Simulation summary

r2SCAN gives LaIrSbO6 [P312, no. 149] (on the lattice of LaTaSbO6) an electronic density of states near the Fermi level (within about 0.2 eV) of 0.417 states/eV per atom, a spin polarization around the Fermi energy of -97.29 % and a maximum site-projected spin moment of 0.656 Bohr magnetons. rVV10 gives simple cubic P (at 2.5 GPa) a calculated band-gap energy of 0.00 eV. In experiments on P (black phosphorus (orthorhombic), Cmce) at ambient pressure, the band gap is 0.33 eV (4.4 K, scanning tunneling spectroscopy). PBEsol gives ordered IrCoSi0.75Ge0.25 [Pm, no. 6] an enthalpy of formation of -0.41 eV/atom. PBEsol predicts that Mg2ScAu2Ga2 [R-3m, no. 166] has a calculated band-gap energy of 0.00 eV. PBEsol predicts that ordered CdS0.25Se0.5Te0.25 [P-4m2, no. 115] (-0.5% uniaxial strain along [001]) has an electron effective mass of 0.05 m_e. MACE-MPA-0 (machine-learned potential) gives MoRh2Ga [I4/mmm] (remark: without LO-TO splitting) a highest Γ-point phonon frequency of 205 cm^-1. r2SCAN gives ordered Hf0.25Zr0.75N [C2/m, no. 12] (-0.75% uniaxial strain along [100]) a unit cell dimension a of 10.64 Å, a b lattice parameter of 3.235 Å, a cell length c of 5.611 Å, a ρ_calc of 8.872 g/cm3, a mean nearest-neighbour (NN) spacing of 2.254 Å and a shortest N–X distance (X in the first shell) of 2.233 Å. GW (G0W0 from r2SCAN) predicts that Ag2HgSnSTe3 [Cm, no. 8] (-0.8% biaxial strain in the (010) plane) (remark: doubtful) has a calculated direct gap Eg,dir of 0.285 eV. rMS-RPBEl gives MgTi3Cu4 [R-3m, no. 166] an electronic density of states near the Fermi level (within about 0.2 eV) of 0.672 states/eV per atom, a spin polarization around the Fermi energy of 1.12 % and a maximum site-projected spin moment of 0.798 Bohr magnetons. MS-B86bl gives monoclinic NbTe2 a calculated band-gap energy of 0.00 eV. In the lab, it shows a band gap of 0 eV (a metal, no gap). LDA gives MgPbSSe [P-6m2] (+1.6% biaxial strain in the (0001) plane) an E_strained − E_unstrained of 3.589 meV atom⁻¹ and a direction-averaged in-plane stress σip (positive for tension) of 1.713 GPa. HSE06 predicts that ordered MnIr2Ga0.5Al0.5 [P4/mmm, no. 123] has a net spin moment of 1.07 μB per atom. PBEsol predicts that NaMg5 [P6/mmm] has an enthalpy of formation of 0.11 eV/atom. r2SCAN gives Cr3Ir [Pm-3m, no. 221] a calculated band-gap energy of 0.00 eV. In the lab, Cr3Ir (Pm-3n) shows a band gap of 0 eV (a metal, no gap). r2SCAN gives CdBiP [C2] a V/N of 28.1 Å^3/atom. vdW-DF-cx gives Mo2NiAs [P21/m] a calculated band-gap energy of 0.00 eV. rMS-RPBEl predicts that BaGe2 [P6/mmm, no. 191] has a V/N of 28.8 Å^3/atom. As measured, BaGe2 (I41/amd) has a volume of 27.93 Å³/atom (diffraction). PBEsol+DMFT gives Tl2RuCl2Br4 [C2/m, no. 12] (-1.5% biaxial strain in the (010) plane) a calculated band-gap energy of 0.00 eV. DD-r2SCANH gives Nb2O5 [C2/m, no. 12] (+1.12% shear strain between [100] and [010]) a calculated band-gap energy of 5.10 eV. As measured, unstrained Nb2O5 (amorphous) has a band gap of 3.4 eV. SOGGA11 gives ordered Cd2Ge0.5Si0.5O4 [P2/m, no. 10] an electron effective mass of 0.22 m_e. MACE-MPA-0 (machine-learned potential) gives Fe6Co2PtNi [P4mm] a V/N of 12.2 Å^3/atom. HSE06 gives PbS [P6_3mc, no. 186] (on the lattice of PbSe) a calculated band-gap energy of 0.91 eV. As measured, unstrained PbS (Fm-3m) has a band gap of 0.4 eV (bulk). rSCAN gives Cs3TaSe4 [I-42m, no. 121] a calculated band-gap energy of 2.58 eV. PET-OMat-S (machine-learned potential) gives CsHg4Bi3 [P4/mmm, no. 123] (remark: without LO-TO splitting) a highest Γ-point phonon frequency of 91 cm^-1. r2SCAN predicts that Zr3TiS [Pm-3m, no. 221] has an electronic density of states near the Fermi level (within about 0.2 eV) of 0.780 states/eV per atom. HSE06 gives ordered Sn0.25Ge0.5Si0.25Se2 [P-4, no. 81] (-0.5% biaxial strain in the (100) plane) a calculated direct gap Eg,dir of 2.719 eV, an E_strained − E_unstrained of 0.267 meV atom⁻¹ and a direction-averaged in-plane stress σip (positive for tension) of -0.238 GPa. HSE12s+SOC gives SrPt2SnGe [P4/nmm, no. 129] an electronic density of states near the Fermi level (within about 0.2 eV) of 0.379 states/eV per atom. M06-SX gives Ba2IrAu [R3m, no. 160] (remark: doubtful: the average over energy may be far from the value at the Fermi level itself, and can even change the other way) an electronic density of states near the Fermi level (within about 0.2 eV) of 0.366 states/eV per atom. LDA gives B3 MgTe an electron effective mass of 0.16 m_e. PBEsol gives YBi [Pm-3m, no. 221] (on the lattice of ScBi) an electronic density of states near the Fermi level (within about 0.2 eV) of 1.103 states/eV per atom. HISS gives CoNi5In2 [I4/mmm, no. 139] (remark: doubtful: the cell isn't fully relaxed) an electronic density of states near the Fermi level (within about 0.2 eV) of 0.256 states/eV per atom, a spin polarization around the Fermi energy of 0.28 %, a VRH shear modulus G of 40.77 GPa, an aggregate Young's modulus Y (VRH) of 108.2 GPa, a c11 of 157.1 GPa and a c12 of 57.05 GPa. AM05 predicts that HfNbF6 [P4/mmm] (P4/mmm order with 33% unlike pairs) has a V/N of 17.5 Å^3/atom.